When C36H30N4 [P-1, #2] (at 2 GPa) is calculated with r²SCAN+D3(BJ), the calculated direct band gap is 0.826 eV.

When SrTiV2O8 [P-3m1, #164] is calculated with GLLB-SC, the calculated direct band gap is 4.238 eV.

When C12H8AgN5O3 [C2, #5] (at 4.5 GPa) is calculated with HISS+SOC, the calculated direct band gap is 3.386 eV.

We ran DFT (LDA) on Cu2In2S3Te [C2] (at 3 GPa) and found that its calculated direct band gap is 0.253 eV.

When Hg3Zn2S5 [R3m] is calculated with hybrid DFT (HSE06), the calculated direct band gap is 0.963 eV.

We ran hybrid DFT (HSE06) on InYAl2N4 [P3m1, #156] and found that its calculated direct band gap is 2.430 eV.

When ScGaO3 [C2/c, #15] is calculated with DFT-PBEsol, the calculated direct band gap is 3.554 eV.

We ran mTASK on Ta2O5 [C2/m, #12] (uniaxial strain ∥ [100]: +1.2%) and found that its calculated direct band gap is 4.549 eV. When unstrained Ta2O5 (Amm2) is measured, the band gap is 4.0 eV (powder, diffuse reflectance).

When Ba2La2O5 [P4/mmm, #123] is calculated with DD-PBE0, the calculated direct band gap is 3.826 eV.

When Ag2LiSbSe4 [I-42m] is calculated with rMS-RPBEl, the calculated direct band gap is 0.285 eV.

We ran SCAN on NaSrHfNbO6 [F-43m, #216] and found that its calculated direct band gap is 2.977 eV.

We ran HSE06+D3 on InSe [C2/m, #12] (-1.5% biaxial strain in (100), no Poisson relaxation) and found that its calculated direct band gap is 2.102 eV, its directional harmonic mean hole mass ⟨1/m_h*⟩⁻¹ is 0.322 m_e, its strain energy E_s is 2.715 meV/atom and its half-trace of the in-plane stress tensor (compression negative) is -1.056 GPa. Experiment gives unstrained InSe (gamma-rhombohedral, R3m) a hole mass of 0.17 m_e (along c, quoted measured value from earlier work). Experiment gives unstrained InSe (rhombohedral, R3m) a smallest direct gap of 1.35 eV.

When LaSn2BiO6 [R-3] (+1% uniaxial strain along [11-20]) is calculated with HSE06@PBE, the calculated direct band gap is 2.383 eV.

When C10H8N6 [P21] (at 1 GPa) is calculated with HISS, the calculated direct band gap is 5.286 eV.

We ran DFT (r2SCAN) on BaSe2Mo2O11 [Cmc21, #36] (+2.25% biaxial strain in (010), no Poisson relaxation) and found that its calculated direct band gap is 2.793 eV.

We ran DFT-PBEsol on KSc2NbO6 [C2/m] and found that its calculated direct band gap is 3.267 eV.